We ran r2SCAN meta-GGA on FeCoPdNi (space group Pmmm) and found that its electronic DOS in a window of about ±0.2 eV centered on the Fermi energy is 0.526 states/eV per atom, its spin polarization ratio near the Fermi energy is -51.26 % and its max. atomic spin moment ms is 3.294 Bohr magnetons.

We ran GGA-PBEsol on TiSi2O6 (space group C222, no. 21) (-0.8% uniaxial strain along [010]) and found that its computed min. direct gap is 4.181 eV.

We ran GGA-PBE on orthorhombic lutetium chromite (remark: not the ground state) and found that its total magnetic moment per atom is 0.60 μ_B/atom.

When stishovite (SiO2) (space group P42/mnm) is calculated with GGA-PBE (remark: doubtful: it includes the strain energy of another functional's geometry), the ΔHf is -2.56 eV atom⁻¹. In experiments on SiO2 (P42/mnm), the formation enthalpy is -3.0207 eV/atom (stishovite, 298 K).

When MgS (space group F-43m) is calculated with GGA-PBEsol (remark: without LO-TO splitting), the top zone-centre optical mode is 333 cm⁻¹. Experimentally, MgS (Fm-3m) has a highest zone-centre phonon of 240 cm⁻¹ (infrared spectroscopy).

When Ba2SrTi3O9 (space group Cmmm) (at 8 GPa) is calculated with GGA-PBE, the electron band mass is 0.58 m_e.

When GeSi7C7Sn (space group P3m1, no. 156) (-0.5% uniaxial strain along [0001]) is calculated with r2SCAN meta-GGA, the computed band gap Eg is 0.00 eV.

We ran PET-MAD-S 1.6 (machine-learned potential) on tausonite (STO) (+2% biaxial strain in the (111) plane) and found that its V/N is 12.3 Å³/atom. When unstrained SrTiO3 (Pm-3m) is measured, the volume is 11.85 Å³/atom (diffraction).

We ran MS2 on PdNb2ZrSi4 (space group Pm, no. 6) and found that its electronic DOS in a window of about ±0.2 eV centered on the Fermi energy is 0.416 states/eV per atom.

When V4HfSi3 (space group I4/mcm, no. 140) is calculated with r2SCAN meta-GGA, the mass per unit volume is 6.952 g/cm3, the mean distance to the closest neighbouring atom is 2.464 Å, the lattice parameter a is 9.597 Å, the c-axis length is 4.840 Å and the mean distance d_avg of the 6 nearest atoms from the Hf site is 2.593 Å.

We ran PET-OMat-S (machine-learned potential) on NiCu3Al4 (space group Pmmm) (+2.4% uniaxial strain along [100]) and found that its energy relative to the unstrained structure is 0.471 meV atom⁻¹ and its axial stress under uniaxial loading (tensile positive) is 0.470 GPa.

When B2Al4N3Sb3 (space group P3m1, no. 156) is calculated with r2SCAN+rVV10, the electronic DOS in a window of about ±0.4 eV centered on the Fermi energy is 0.244 states/eV per atom.

We ran GGA-PBE on ordered CuIn0.5Ga0.5O2 (space group P-3m1, no. 164) and found that its bulk modulus is 126 GPa.

When MnRuCa4O8 (space group P4/mmm, no. 123) is calculated with PBE+U, the V/N is 12.5 Å³/atom.

We ran GGA-PBE on Pd6GeSi2 (space group P-6, no. 174) (+3% biaxial strain in the (0001) plane) and found that its energy relative to the unstrained structure is 7.904 meV atom⁻¹ and its mean biaxial stress (tension positive) is 2.770 GPa.

We ran GGA-PBEsol on Al6CuNi5 (space group Cmmm, no. 65) and found that its electronic DOS in a window of about ±0.4 eV centered on the Fermi energy is 0.345 states/eV per atom.

When ZrHf2TiSi4 (space group Pmm2) (on the lattice of ZrNb2TiSi4) is calculated with GGA-PBEsol, the mean distance to the closest neighbouring atom is 2.610 Å and the mean radius of the first coordination shell around the hafnium site is 2.805 Å.

We ran r2SCAN meta-GGA on RuNiCu3 (space group I4mm) and found that its lattice parameter a is 2.526 Å, its c-axis length is 18.45 Å, its mass per unit volume is 9.885 g/cm3, its mean distance to the closest neighbouring atom is 2.501 Å, its smallest first-neighbour distance of nickel is 2.476 Å and its maximum distance from Ni to its first-shell neighbors is 2.526 Å.

We ran GGA-PBE on ordered Ge0.75Si0.25 (space group P-4m2, no. 115) (+1.5% uniaxial strain along [100]) and found that its lowest Γ-point phonon frequency excluding acoustic modes (imaginary reported as negative) is 86.37 cm⁻¹.

When BiSbSeTe2 (space group R3m) is calculated with PET-OMAD-S+D3(BJ) (machine-learned potential), the V/N is 28.9 Å³/atom.

When AlScLa2O6 (space group P4/mmm, no. 123) (on the lattice of La2FeAlO6) is calculated with RPBE, the computed band gap Eg is 2.90 eV.

When ordered Ga0.5Al0.5P0.5Sb0.5 (space group Pmm2, no. 25) (-1% biaxial strain in the (010) plane) is calculated with GGA-PBEsol (remark: without LO-TO splitting), the top zone-centre optical mode is 400 cm⁻¹.

We ran GGA-PBE on HfNb2N3 (space group P2/m) and found that its computed band gap Eg is 0.00 eV.

We ran GGA-PBEsol on ordered Hf0.5Ti0.5VO4 (space group P2, no. 3) (at 1.5 GPa) and found that its lattice parameter a is 5.369 Å, its unit-cell parameter b is 5.381 Å, its c-axis length is 5.470 Å, its mass per unit volume is 5.493 g/cm3, its mean distance to the closest neighbouring atom is 1.913 Å and its smallest first-neighbour distance of vanadium is 1.879 Å.

When ordered PbZr0.5Ti0.5O3 (space group Pmm2, no. 25) is calculated with GGA-PBEsol, the V/N is 13.6 Å³/atom.

We ran rigid-ion Morse (force field) on ordered Mg0.25Zn0.75O (space group Amm2, no. 38) (-1.6% uniaxial strain along [010]) and found that its energy relative to the unstrained structure is 0.942 meV atom⁻¹ and its axial stress under uniaxial loading (tensile positive) is -1.646 GPa.

We ran PBE+D3(BJ) on NbWTe4 (space group P2_1/m, no. 11) and found that its V/N is 24.7 Å³/atom.

When monoclinic barium bismuthate (space group C2/m, no. 12) (+1% biaxial strain in the (100) plane) is calculated with GGA-PBE (remark: doubtful: the gap is so narrow that the bands may be crossed or inverted), the computed min. direct gap is 0.861 eV.

When a 2D sheet of Sn2ZrS6 (-1% biaxial strain in its plane) is calculated with GGA-PBEsol, the EA is 5.73 eV.

We ran PET-OMAD-S (machine-learned potential) on CoIn2Ag3O6 (space group C2/m, no. 12) and found that its isotropic shear modulus μ (Hill approximation) is 36.69 GPa, its VRH-averaged elastic modulus E is 100.8 GPa, its ν_VRH is 0.373, its vL (polycrystal) is 4.949 km/s, its polycrystalline shear wave velocity is 2.225 km/s and its elastic Debye temperature θD is 316.0 K.

When ordered Ga0.5Al1.5O3 (space group Cm, no. 8) (+0.8% uniaxial strain along [001]) is calculated with HSE06@PBE, the computed band gap Eg is 5.65 eV. Experiment gives Ga0.5Al1.5O3 (alloy, R-3c) a band gap of 7.88 eV (film, XPS energy-loss onset).

When VHfN2 (space group P4/mmm, no. 123) (spins ferromagnetic) is calculated with GGA-PBE (remark: doubtful: it includes the strain energy of another functional's geometry), the ΔHf is -1.23 eV atom⁻¹.